Co1 Fe6 (R-3m), at 3 GPa by rVV10 => volume 11.4 Å³ per atom
Pt1 Ta2 Te6 (C2/m), at 1 GPa by r2SCAN+D3(BJ) => longest distance from Te to its first shell of neighbours 2.864 Å, change in volume -2.399 %
Ta4Ir5P5 (I-4) by HSE06 => calculated band gap 1.68 eV
Pt4 W1 (I4/m) by SCAN (remark: doubtful: it includes the strain energy of another functional's geometry) => energy of formation -0.32 eV per atom
Co1 Ni4 Pd2 Pt1 (P4/mmm) by SevenNet-l3i5 (machine-learned potential) => energy of formation 0.02 eV per atom
Bi2Si2O7 (C2/m) by PBEsol => hole mass (harmonic mean over directions) 0.893 m_e
Cu1 Nb1 O3 (R-3) by PBEsol => onset of strong absorption (10 per μm) 1.355 eV, reflectance at 589 nm 42.20 %, refractive index at 589 nm 3.166, extinction coefficient at 589 nm 2.134, refractive index at 193 nm 1.952, extinction coefficient at 193 nm 1.118
Co2 Cu2 O6 Te1 (C2/m) by PBEsol => volume 11.1 Å³ per atom
Ir1 Nb1 (Pmma) by SCAN => volume 15.5 Å³ per atom [experiment: Ir1 Nb1 (P4/mmm): volume 15.65 Å³/atom (diffraction)]
Cr1 N4 Ti4 (I4/m) by mBEEF => net moment 0.14 μB per atom
As1 Ni1 Ta2 (P21/m), +2% equibiaxial strain in (100), other strain components zero by r2SCAN => mean distance to the nearest neighbour 2.463 Å, shortest distance from Ta to its first shell of neighbours 2.584 Å, longest distance from Ta to its first shell of neighbours 3.168 Å
Au1 Ni2 Sn4 (R-3m), at 16 GPa by BLYP => density of states within about 0.2 eV of the Fermi level 0.313 states/eV per atom
V2Co3Pt (C2) by SOGGA11 => net moment 0.33 μB per atom
C1 Mn3 (Pnma) by r2SCAN => density of states within about 0.4 eV of the Fermi level 1.092 states/eV per atom
ZrPt6Cu (P4/mmm), at 8 GPa by vdW-DF-C09 => density of states within about 0.2 eV of the Fermi level 0.836 states/eV per atom
PbCuPt2O6 (Cmmm) by LDA (remark: doubtful) => volume 11.9 Å³ per atom